Calculated properties

formula  space group  case  theory  computed smallest direct gap [eV]  experiment
AlAsIn3P3  No. 6  -  HSE  1.432  -
BaIO6Rh  No. 149  -  B1WC  3.339  -
CsRbCa2Sb2  P4mm  on the lattice of CsRbCa2Bi2  LDA (VWN)  1.327  -
B-Ta2O5  C2/c  -1% biaxial strain in the (100) plane  GW (G0W0@HSE06)  5.286  unstrained Ta2O5 (Amm2): band gap 4.0 eV (powder, diffuse reflectance)
Ga2In5N7  No. 160  -  HSE  0.887  -
BaMgO8SSe  No. 146  pressure: 2.5 GPa  DD-RSH-CAM  9.327  -
Sn2TiO4  P42/mbc  +3% biaxial strain in the (001) plane  PBE0  2.895  unstrained Sn2TiO4 (P42/mbc): band gap 1.5 eV (powder, surface photovoltage spectroscopy)
GaAlAs2  Pmm2  -  HSE  1.959  -